Q: What does r2SCAN give for a (100)-oriented Al1 Ga2 In3 P6 surface (C2, monoclinic) (18.0 Å slab)?
A: The conduction band minimum below the vacuum level is 4.0 eV.

Task: estimate the HSE06@PBE result for a (10-10) slab of Te1 Zn1 (approximately 11 Å thick, with Se on the outermost Te sites).
Answer: conduction band minimum below the vacuum level 3.8 eV

Q: What does rev-vdW-DF2 give for an ultrathin sheet of S1 Se1 Sn2 (Amm2, orthorhombic) (4L) (remark: doubtful)?
A: The conduction band minimum below the vacuum level is 4.0 eV.

Q: What does PBEsol give for a (001)-oriented K1 Se2 V1 surface (C2/c, monoclinic) (5.2 Å slab)?
A: The conduction band minimum below the vacuum level is 3.7 eV.

Q: What does PBE give for the (11-20) surface of Ga2NAs (P3m1) (7.1 Å film)?
A: The conduction band minimum below the vacuum level is 4.2 eV.

Q: What does WC give for a (010)-oriented Ge2 Se1 Te1 surface (Cm, monoclinic) (12.1 Å slab)?
A: The conduction band minimum below the vacuum level is 4.1 eV.

Experimentally, the (110) surface of ZnS (F-43m) has an electron affinity of 3.8 eV ((110) face, photoemission ionisation energy minus band gap).
Q: What does PBEsol+D3 give for a (110)-oriented zinc-blende ZnS surface (7.7 Å slab)?
A: The conduction band minimum below the vacuum level is 3.4 eV.

Q: What does HSE06@PBE give for an ultrathin sheet of In2 S1 Se1 (R3m, rhombohedral) (1 ML) (remark: doubtful)?
A: The conduction band minimum below the vacuum level is 4.3 eV.

Q: What does PBE0@PBE give for a sheet of HfSSe (P-3m1) (4 layers)?
A: The conduction band minimum below the vacuum level is 4.5 eV.

Task: estimate the PBE+D3 result for a neutral S vacancy defect in a sheet of Ga1 S1 (36-atom simulation cell).
Answer: conduction band minimum below the vacuum level 4.8 eV

Q: What does SCAN give for a (11-20)-oriented Al2 As1 Sb1 surface (R3m, rhombohedral) (8.5 Å slab)?
A: The conduction band minimum below the vacuum level is 4.2 eV.

When B1 N1 (cubic, F-43m) is measured, the electron affinity is -0.3 eV.
Task: estimate the r2SCAN+rVV10 result for an ultrathin sheet of B1 N1 (P-6m2, hexagonal) (4L) (remark: doubtful).
Answer: conduction band minimum below the vacuum level 1.2 eV

Task: estimate the RPBE result for a (110)-oriented zinc-blende SiC surface (9.3-Å-thick slab passivated with hydrogen).
Answer: conduction band minimum below the vacuum level 2.8 eV

Q: What does PBEsol give for a (11-20)-oriented Pb2 Se1 Te1 surface (R-3m, rhombohedral) (4.5 Å slab)?
A: The conduction band minimum below the vacuum level is 3.5 eV.

Task: estimate the LDA result for a sheet of Si2AsP (remark: doubtful).
Answer: conduction band minimum below the vacuum level 4.2 eV

Task: estimate the LDA result for an ultrathin sheet of As1 B1 (Fmm2, orthorhombic) (3L).
Answer: conduction band minimum below the vacuum level 4.5 eV

Task: estimate the PBEsol result for a (0001)-oriented F1 Lu1 O1 surface (R-3m, rhombohedral) (12.4 Å slab).
Answer: conduction band minimum below the vacuum level 2.1 eV

Task: estimate the PBEsol result for a (11-20)-oriented CuPt-ordered InGaSb2 surface (R3m, rhombohedral) (4.5 Å slab).
Answer: conduction band minimum below the vacuum level 3.8 eV

Q: What does PBE give for the (001) surface of thenardite (Na2SO4) (Fddd) (15.4 Å film)?
A: The conduction band minimum below the vacuum level is 2.1 eV.

Q: What does PBE give for a (11-20)-oriented Ag1 Cl6 Cs2 Ga1 surface (P-3m1, trigonal) (14.8 Å slab)?
A: The conduction band minimum below the vacuum level is 3.4 eV.

Measurements on SnS2 (P-3m1) find an electron affinity of 4.24 eV.
Q: What does LDA give for a sheet of 4H-SnS2 (P63mc) (3 layers)?
A: The conduction band minimum below the vacuum level is 5.7 eV.

Experimentally, HfO2 (phase not stated) has an electron affinity of 2.7 eV.
Q: What does revPBE give for a (010)-oriented monoclinic HfO2 surface (7.8 Å slab)?
A: The conduction band minimum below the vacuum level is 1.2 eV.

Task: estimate the PBEsol result for the (0001) surface of β-Ge3N4 (P63/m) (4.6 Å film).
Answer: conduction band minimum below the vacuum level 5.8 eV

Task: estimate the r2SCAN result for an ultrathin sheet of S1 Se3 W2 (Cm, monoclinic) (1 ML) (remark: doubtful).
Answer: conduction band minimum below the vacuum level 3.9 eV

As measured, GeSe (Pnma) has an electron affinity of 4.27 eV (ionisation energy less the band gap).
Q: What does HSE06@PBE give for an ultrathin sheet of orthorhombic GeSe (1 ML)?
A: The conduction band minimum below the vacuum level is 3.1 eV.

Q: What does r2SCAN+rVV10 give for an ultrathin sheet of In2 Se1 Te1 (Cm, monoclinic) (1 ML) (remark: doubtful)?
A: The conduction band minimum below the vacuum level is 4.1 eV.

Q: What does HSEsol give for a (010)-oriented monoclinic Cu2SnS3 surface (5.8 Å slab)?
A: The conduction band minimum below the vacuum level is 4.8 eV.

Q: What does PBE give for a (110)-oriented antifluorite Rb2Se surface (23.0 Å slab)?
A: The conduction band minimum below the vacuum level is 1.8 eV.

Task: estimate the PBE+D3 result for a (010)-oriented Cd2 O4 Sn1 surface (Pbam, orthorhombic) (5.0 Å slab).
Answer: conduction band minimum below the vacuum level 4.7 eV

Q: What does PBEsol give for the (010) surface of PbSO3 (P21/m) (5.3 Å film)?
A: The conduction band minimum below the vacuum level is 2.9 eV.

Q: What does HSE06@PBE give for a (11-20)-oriented S1 Se1 Zn2 surface (R3m, rhombohedral) (3.9 Å slab)?
A: The conduction band minimum below the vacuum level is 3.1 eV.

Q: What does PBEsol give for a (11-20)-oriented Al1 N2 Sc1 surface (R-3m, rhombohedral) (6.0 Å slab)?
A: The conduction band minimum below the vacuum level is 2.8 eV.